Formula & Symmetry & Case & Functional & Remark & Result & experimental value \\
\hline
copper gallium telluride & P4̄m2, No. 115 & - & B3PW91 & - & theoretical Eg^dir 1.021 eV & CuGaTe2 (I-42d): band gap 1.24 eV (at about 300 K) \\
Ge1 Mg4 O8 Sn1 & P3m1, No. 156 & - & rigid-ion Morse (force field) & - & elastic stiffness coefficient c11 114.2 GPa; elastic stiffness coefficient c12 94.85 GPa; elastic stiffness coefficient c13 59.96 GPa; elastic stiffness coefficient c33 271.1 GPa; elastic stiffness coefficient c44 20.22 GPa & - \\
Al2 Ga2 N1 P2 Sb1 & Pmm2, No. 25 & - & HSE06 hybrid DFT & - & theoretical E_gap 0.00 eV & - \\
Y6ZnGeN8 & P-42m & - & r2SCAN meta-GGA & - & lowest ω_opt(Γ) (< 0 if imaginary) 88.72 cm⁻¹; κl,avg (300 K) 4.683 W/(m·K); κph(300 K) perpendicular to the c axis 5.036 W/(m·K); lattice thermal conductivity in the c direction at 300 K 3.978 W/(m·K); directionally averaged lattice thermal conductivity at 300 K without isotope scattering 4.698 W/(m·K) & - \\
Ca2 N3 Sb1 & C2/c, No. 15 & - & EV93 & - & theoretical E_gap 1.85 eV & - \\
Ca1 F1 H1 O1 & R3m, No. 160 & - & DFT (PBEsol) & - & static dielectric constant ε0 5.7 & - \\
Sc-Mn-Os-Sn compound Sc₂MnOs₂Sn & P3̄m1, No. 164 & - & DFT-LDA & - & DOS within ~0.2 eV of EF 0.687 states/eV per atom; spin polarisation near the Fermi level -58.63 %; maximum local spin moment 2.904 Bohr magnetons & - \\
zincblende strontium oxide & - & - & vdW-DF2 & without LO-TO splitting & ω_max(Γ) 315 cm⁻¹ & SrO (Fm-3m): highest zone-centre phonon 224 cm⁻¹ \\
Zr-Sn compound Zr₂Sn & I4/mmm, No. 139 & - & DFT-LDA & - & DOS within ~0.2 eV of EF 0.760 states/eV per atom; ⟨vF⟩ 2.715 10⁵ m/s & - \\
Pt-Zn compound Pt₅Zn & C2/m, No. 12 & - & MACE-MPA-0 (machine-learned potential) & - & G_Hill 62.54 GPa; aggregate Young's modulus Y (VRH) 172.0 GPa; νH 0.375; vL (polycrystal) 4.074 km s⁻¹; polycrystalline transverse sound velocity 1.823 km s⁻¹; Debye temperature from elastic wave velocities 246.6 K & - \\
W-Ru-Ga compound WRu₂Ga & P4/mmm, No. 123 & - & r2SCAN+D3(BJ)-ATM+SOC & - & E_form -0.21 eV per atom & - \\
cobalt silicide Co₄Si & I4/m, No. 87 & -0.5% uniaxial deformation along [001] & BEEF-vdW & - & net magnetic moment μ 0.96 μ_B/atom & - \\